crystal, space group, system, experiment, method, remark, volume per atom [Å³ per atom]
orthorhombic RbKNaTiOF5, No. 44, -, -, SevenNet-l3i5+D3(BJ) (machine-learned potential), -, 15
hexagonal MgRh5, No. 189, -, -, MACE-MPA-0 (machine-learned potential), -, 14
trigonal Ca2Ga2S5, No. 164, -, -, optB88-vdW, -, 23
LiHgBiF6, P3, -, -, PBEsol, -, 12
TiRuCoGa, F-43m, -, -, HISS, -, 13
hexagonal RuCo5, No. 189, -, -, r2SCAN, doubtful, 11
NaB2NbO6, R-3, -, -, PBEsol, -, 11
tetragonal CsRb3Mg4Bi4, No. 107, -, -, r2SCAN, -, 37
orthorhombic HfPb2GeO8, No. 47, -, -, PBEsol, -, 13
monoclinic LaAuSO2, No. 4, (001)-plane biaxial strain: -3.6%, -, HSE12, -, 19
MgAg2SnTe4, P-42m, -, -, PBEsol, -, 33
hexagonal CrSi2, -, (0001)-plane biaxial strain: -1%, unstrained CrSi2 (P6422): volume = 12.02 Å³/atom (diffraction), r2SCAN, -, 11
trigonal Sc2InAl3N6, No. 164, (0001)-plane biaxial strain: +0.8%, -, PBEsol, -, 10
tetragonal TiNbRu6, No. 123, -, -, r2SCAN, -, 14
trigonal RbMgSbI6, No. 149, at 6 GPa, -, BEEF-vdW, -, 37
β′-MoO3, -, -, volume = 13.34 Å³/atom (diffraction), r2SCAN, -, 13